Simulation summary

When CuSCN (rhombohedral beta-CuSCN, R3m) is measured, the smallest direct gap is 3.84 eV (film, UV-vis absorption). orthorhombic cuprous thiocyanate (CuSCN) (Pbca) was studied in vdW-DF-cx, where its calculated minimum vertical gap between the valence and conduction bands equals 2.43 eV.
zircon-type scandium(III) phosphate was studied in r2SCANh, where its calculated minimum vertical gap between the valence and conduction bands equals 6.55 eV.
Experiment gives Ag2Mo2O7 (P-1) a smallest direct gap of 2.71 eV (diffuse reflectance). triclinic disilver dimolybdate (Ag₂Mo₂O₇) (P1̄) was studied in HSEsol, where its calculated minimum vertical gap between the valence and conduction bands equals 3.17 eV.
Experimentally, CeRu4P12 (Im-3) has a band gap of 0.09 eV (filled skutterudite, resistivity). filled skutterudite CeRu₄P₁₂ (at the r2SCAN geometry) was studied in PBE0, where its calculated minimum vertical gap between the valence and conduction bands equals 0.85 eV.
In experiments on Ga4SnS7 (Pc), the band gap is 3.1 eV (monoclinic). Within PBE0, monoclinic Ga₄SnS₇ (Pc) is found to have a calculated minimum vertical gap between the valence and conduction bands of 4.09 eV.
orthorhombic CuSe₃Br (Pmna) was studied in PBE0, where its calculated minimum vertical gap between the valence and conduction bands equals 3.15 eV.
tetragonal Cd₁₂Ge₁₇B₈O₅₈ (P4̄) (at the r2SCAN geometry) was studied in r2SCANh, where its calculated minimum vertical gap between the valence and conduction bands equals 3.77 eV.
Within HSE, orthorhombic Cd₄P₂I₃ (Pbca) (at the r2SCAN+rVV10 geometry) is found to have a calculated minimum vertical gap between the valence and conduction bands of 2.39 eV.
Experimentally, YPO4 (I41/amd) has an optical gap of 8.55 eV (powder, 7 K, exciton peak in VUV luminescence excitation spectrum). xenotime YPO4 (I41/amd) was studied in vdW-DF-cx, where its calculated minimum vertical gap between the valence and conduction bands equals 6.14 eV.
Within r2SCAN+rVV10, orthorhombic samarium orthochromite (remark: 4f levels left out) is found to have a calculated minimum vertical gap between the valence and conduction bands of 2.55 eV.
In the lab, Cs2CdSn3Se8 (P212121) shows a band gap of 2.16 eV (orthorhombic). orthorhombic Cs₂CdSn₃Se₈ (P2₁2₁2₁) was studied in optB88-vdW, where its calculated minimum vertical gap between the valence and conduction bands equals 0.94 eV.
Experiment gives Li2In2GeS6 (Cc) a band gap of 3.45 eV (powder). Within QSGW, monoclinic Li₂In₂GeS₆ (Cc) (at the r2SCAN geometry) is found to have a calculated minimum vertical gap between the valence and conduction bands of 4.31 eV.
Within CAM-B3LYP, β-strontium carbodiimide (at the r2SCAN geometry) is found to have a calculated minimum vertical gap between the valence and conduction bands of 8.17 eV.
Within DD-RSH-CAM with spin-orbit coupling, Ruddlesden–Popper Sr₃Ti₂O₇ (I4/mmm) (at the r2SCAN geometry) is found to have a calculated minimum vertical gap between the valence and conduction bands of 4.94 eV.
Within OFR2, monoclinic Na₂CdGe₂S₆ (Cc) is found to have a calculated minimum vertical gap between the valence and conduction bands of 2.45 eV.
Within HSE, orthorhombic KY(TeO₃)₂ (Pnma) is found to have a calculated minimum vertical gap between the valence and conduction bands of 4.43 eV.